DFT results

m-ZrO₂, +2.25% shear deformation between [100] and [010] by vdW-DF2 -> theoretical direct gap Eg,dir 3.529 eV; vs experimental value: unstrained ZrO2 (monoclinic, P21/c): smallest direct gap = 5.3 eV (electron energy loss spectroscopy)
SiO₂ (I4₁/amd, No. 141), I41/amd starting geometry by HSE06 -> theoretical direct gap Eg,dir 7.478 eV; vs experimental value: SiO2 (P42/mnm): optical gap = 8.75 eV (single crystal, 290 K, optical absorption threshold)
CdS (P3m1, No. 156) by HSE06 -> theoretical direct gap Eg,dir 2.205 eV; vs experimental value: CdS (P63mc): band gap = 2.4 eV (bulk)
MgSiO₃ (P2₁/c, No. 14) by EV93 -> theoretical direct gap Eg,dir 5.542 eV; vs experimental value: MgSiO3 (enstatite, Pbca): band gap = 8.8 eV (300 K, normal-incidence specular reflectance)